Calculated properties

PBEsol run on TaCo4Al [P-3m1], spins ferromagnetic finished: net spin moment = 0.29 μB/atom
PBEsol run on GaAl3AsSb3 [Cm] finished: harmonic average of the effective mass of holes over crystal directions = 0.127 mₑ
WC run on ScVNb2O8 [C222] finished: net spin moment = 0.15 μB/atom
PET-OMat-S (machine-learned potential) run on HfNb7C2N6 [Pmm2] (remark: without LO-TO splitting) finished: highest optical phonon frequency at Γ = 643 1/cm
AM05 run on hexagonal MoP, +1.12% shear strain between [1-100] and [11-20] finished: density of states within about 0.2 eV of the Fermi energy = 0.377 states/eV per atom, mean Fermi velocity ⟨vF⟩ = 6.416 10⁵ m/s, strain energy per atom = 0.649 meV atom⁻¹, shear stress = 1.317 GPa
PBE run on Ir5B4 [P6_3/mmc] finished: density of states within about 0.4 eV of the Fermi energy = 0.394 states/eV per atom
PBEsol run on HfW2MoN4 [P-6m2], +1.5% uniaxial strain along [0001] finished: density of states within about 0.2 eV of the Fermi energy = 0.372 states/eV per atom, strain energy per atom = 4.034 meV atom⁻¹, longitudinal stress in uniaxial tension (+) or compression (−) = 8.874 GPa
revPBE run on WTa3O8 [Cmmm], +2% biaxial strain in the (001) plane finished: density of states within about 0.4 eV of the Fermi energy = 0.421 states/eV per atom
PBEsol run on MgZnO2 [Cm], -3% uniaxial strain along [100] finished: length of lattice vector a = 11.36 angstrom, b-axis lattice constant = 3.308 angstrom, cell length c = 5.623 angstrom, theoretical density = 4.310 g/cm3, nearest-neighbor distance averaged over all atoms = 1.963 angstrom, min. O–1NN distance = 1.957 angstrom
GFN1-xTB (tight binding) run on WSSe [P-3m1], +2% uniaxial strain along [11-20] finished: calculated band gap Eg = 1.46 eV; vs measured: WSSe (P3m1): optical gap = 1.9 eV (film, 1 layer, 0 K, photoluminescence)
PBE run on Cd4HgS5 [I-4] (remark: without LO-TO splitting) finished: highest optical phonon frequency at Γ = 280 1/cm
PBE run on Ga5AlAs6 [Cm], -1.5% biaxial strain in the (001) plane finished: distance from Al to its farthest first-shell neighbor = 2.480 angstrom, strain along the (001) plane normal = 0.711 %
r²SCAN run on Li8S3O [Pm-3m] finished: calculated band gap Eg = 3.58 eV
PBEsol run on Au2CuInSn4 [Pmn2_1], at 0.5 GPa finished: length of lattice vector a = 4.427 angstrom, b-axis lattice constant = 10.72 angstrom, cell length c = 7.679 angstrom, theoretical density = 9.541 g/cm3, nearest-neighbor distance averaged over all atoms = 2.725 angstrom, min. Sn–1NN distance = 2.758 angstrom
PBE run on hexagonal LuSi2, +1.5% biaxial strain in the (0001) plane (remark: without LO-TO splitting) finished: highest optical phonon frequency at Γ = 368 1/cm
rev-vdW-DF2 run on MgGe3O4 [I4mm] finished: formation energy per atom = -1.53 eV/atom
vdW-DF run on CdCuAl4O8 [F-43m], -1% biaxial strain in the (001) plane finished: net spin moment = 0.07 μB/atom
revTPSS run on CoNiCu2 [Imm2] finished: density of states within about 0.2 eV of the Fermi energy = 0.623 states/eV per atom, mean Fermi velocity ⟨vF⟩ = 3.782 10⁵ m/s, spin polarization P close to the Fermi level = -46.69 %, maximum site-projected spin moment = 1.715 μB
MACE-MPA-0 (machine-learned potential) run on In3Ga2AlAs6 [Cm] finished: polycrystalline shear modulus in the Voigt-Reuss-Hill approximation = 24.33 GPa, E_VRH = 63.89 GPa, Poisson's ratio (Voigt–Reuss–Hill average) = 0.313, HV (empirical estimate) = 3.675 GPa, aggregate compressional wave velocity VP = 4.228 km s⁻¹, polycrystalline transverse sound velocity = 2.207 km s⁻¹
PBE run on FeCoNi [P2/m], -0.8% uniaxial strain along [001] finished: distance from Fe to its farthest first-shell neighbor = 2.564 angstrom, average Poisson strain = 0.191 %
WC run on AlAg [Pm-3m] finished: density of states within about 0.2 eV of the Fermi energy = 0.452 states/eV per atom, mean Fermi velocity ⟨vF⟩ = 8.581 10⁵ m/s
rev-vdW-DF2 run on GeHf2N4 [R3m] finished: atomic volume = 12.3 Å³/atom
PBEsol run on orthorhombic ZnGeN2 [Pna2_1], -1.5% biaxial strain in the (001) plane finished: atomic volume = 11.1 Å³/atom; vs measured: unstrained ZnGeN2 (Pna21): volume = 11.40 Å³/atom (diffraction)
PBEsol run on Ti3Cu [Pm-3n], on the lattice of Ti3Au (remark: doubtful: the average over energy may be far from the value at the Fermi level itself, and can even change the other way) finished: density of states within about 0.2 eV of the Fermi energy = 1.349 states/eV per atom
r²SCAN run on Lu3GaO6 [R3], on the lattice of In3GaO6 finished: electron effective mass = 0.39 mₑ
PBE run on LiIn7 [P-6m2], on the lattice of LiMg7 finished: density of states within about 0.2 eV of the Fermi energy = 0.400 states/eV per atom
LDA run on BiSb [R3m], +4.5% uniaxial strain along [0001] finished: length of lattice vector a = 4.349 angstrom, cell length c = 11.74 angstrom, theoretical density = 8.569 g/cm3, nearest-neighbor distance averaged over all atoms = 2.969 angstrom, min. Bi–1NN distance = 2.969 angstrom, distance from Bi to its farthest first-shell neighbor = 3.424 angstrom; vs measured: unstrained BiSb (R-3m): density = 8.392 g/cm³ (284.15 K, specific gravity of Bi-Sb alloy)
PBE+D3(BJ) run on WPBr [P-6m2], on the lattice of WAsBr finished: nearest-neighbor distance averaged over all atoms = 2.577 angstrom, average nearest-neighbor distance at the 3-coordinate P site = 2.487 angstrom
PBEsol run on Co5Pd3 [Pm], +0.5% biaxial strain in the (100) plane finished: net spin moment = 1.20 μB/atom
r²SCAN run on kesterite Cu2ZnSnSe4 [I-4] finished: formation energy per atom = -0.48 eV/atom; vs measured: formation enthalpy = -0.5079 eV/atom (calorimetry of direct synthesis from the elements)
SevenNet-0 (machine-learned potential) run on EuAg3Hg2 [Cmmm] finished: frequency of the lowest Γ-point optical mode (negative values denote imaginary frequencies) = 23.87 1/cm
PBE0 run on Sr2MgWO6 [P4/mbm] (remark: doubtful: it includes the strain energy of another functional's geometry) finished: energy relative to the ordered I4/m structure = 197.0 meV atom⁻¹